DFT results

crystal & space group & system & functional & remark & result & lab value \\
\hline
tetragonal Ti$_{2}$Co$_{3}$Al$_{3}$ & P-4m2 & - & PET-OMat-S (machine-learned potential) & - & lowest optical phonon at the zone centre (negative if imaginary) 106.7 cm⁻¹ & - \\
orthorhombic ScNbO$_{4}$ & Cmmm & +1.5% [100] uniaxial strain & MACE-MPA-0 (machine-learned potential) & - & volume 12 Å³ per atom & - \\
GaScN2 & P3m1 & - & DFT (PBEsol) & without LO-TO splitting & highest zone-center phonon 617 cm⁻¹ & - \\
orthorhombic WTi$_{2}$VO$_{8}$ & C222 & - & DFT (PBEsol) & - & volume 11 Å³ per atom & - \\
monoclinic In$_{8}$Se$_{7}$S & Cm & - & DFT-LDA & doubtful: it includes the strain energy of another functional's geometry & formation energy -0.5 eV per atom & - \\
orthorhombic Pb$_{3}$WO$_{5}$BrCl & Cmcm & ε$_{biax}$ = -3% in the (010) plane, all other strains zero & DFT (PBE) & doubtful & electron effective mass 1.98 electron masses & - \\
monoclinic Cu$_{2}$ScAlO$_{4}$ & C2/m & - & DFT-LDA & - & electron effective mass 0.72 electron masses & - \\
monoclinic CoPt$_{2}$Ni$_{3}$ & Cm & +0.8% (100) biaxial strain & DFT (PBEsol) & - & lattice constant a 10.96 Å; lattice constant b 2.656 Å; lattice constant c 5.183 Å; density 14.11 g/cm³; mean distance to the nearest neighbour 2.524 Å; shortest distance from Pt to its first shell of neighbours 2.524 Å & - \\
orthorhombic LiCaCu$_{4}$ & Cmmm & +0.5% (100) biaxial strain & AM05 & - & computed band gap 0.0 eV & - \\
orthorhombic Nb$_{4}$Zn$_{3}$Al$_{6}$Si$_{3}$ & Pmm2 & - & DFT (PBEsol) & - & lattice constant a 3.703 Å; lattice constant b 7.459 Å; lattice constant c 8.686 Å; density 5.633 g/cm³; mean distance to the nearest neighbour 2.622 Å; shortest distance from Zn to its first shell of neighbours 2.627 Å & - \\
CdMg3SeTe3 & P4/mmm & - & DFT-LDA & doubtful: it includes the strain energy of another functional's geometry & formation energy -0.7 eV per atom & - \\
monoclinic SnGeSi$_{2}$O$_{8}$ & P2/m & +1.2% (001) biaxial strain & MACE-MPA-0+D3(BJ) (machine-learned potential) & - & energy relative to the unstrained cell 3.265 meV/atom; mean in-plane stress, positive in tension 4.647 GPa & - \\
orthorhombic PdSe$_{2}$ & Pbca & - & rev-vdW-DF2 & - & volume 20 Å³ per atom & volume 21.20 Å³/atom (diffraction) \\
orthorhombic MnPdCo$_{2}$Ni$_{4}$ & Pmm2 & - & PET-OMat-S (machine-learned potential) & without LO-TO splitting & highest zone-center phonon 269 cm⁻¹ & - \\
tetragonal Ca$_{2}$CdZnO$_{4}$ & P4/mmm & - & DFT (PBEsol) & - & formation energy -2.1 eV per atom & - \\
Ga8P3As3Sb2 & Pm & +1.8% shear strain between [001] and [010] & DFT (r2SCAN) & - & computed band gap 0.5 eV & - \\
orthorhombic Mg$_{3}$Ge$_{2}$O$_{7}$ & Cmc2$_{1}$ & - & MACE-MPA-0 (machine-learned potential) & - & bulk modulus 166 GPa & - \\
face-centered cubic Ag & - & - & EAM (force field) & - & longitudinal speed of sound in a polycrystal 3.707 km/s; transverse speed of sound in a polycrystal 1.689 km/s; elastic Debye temperature 220.0 K & longitudinal speed of sound 3.64 km/s, transverse speed of sound 1.61 km/s (polycrystal, 295 K), Debye temperature 225 K (fcc, bulk value) \\
monoclinic CrNiAs$_{2}$Se$_{6}$ & C2 & at 8 GPa & rev-vdW-DF2 & - & longest distance from Ni to its first shell of neighbours 2.383 Å; change in volume -12.67 % & - \\
hexagonal Pd$_{2}$Si & P6$_{3}$/mmc & at 1.5 GPa & DFT (PBEsol) & - & density of states within about 0.2 eV of the Fermi level 0.454 states/eV per atom & - \\
monoclinic LaGd$_{3}$O$_{6}$ & Pm & - & DFT (r2SCAN) & doubtful & electron effective mass 2.12 electron masses & - \\
cubic MoW$_{3}$ & Fm-3m & -1% (001) biaxial strain & PET-MAD-S 1.6 (machine-learned potential) & - & volume 16 Å³ per atom & - \\
orthorhombic Si$_{2}$GeO$_{6}$ & C222 & - & DFT (PBEsol) & - & electron effective mass 0.54 electron masses & - \\
hexagonal Ti$_{6}$VSiC$_{4}$ & P-6m2 & - & DFT (PBEsol) & - & lattice constant a 3.012 Å; lattice constant c 18.15 Å; density 4.824 g/cm³; mean distance to the nearest neighbour 2.199 Å; shortest distance from V to its first shell of neighbours 2.833 Å; longest distance from V to its first shell of neighbours 3.012 Å & - \\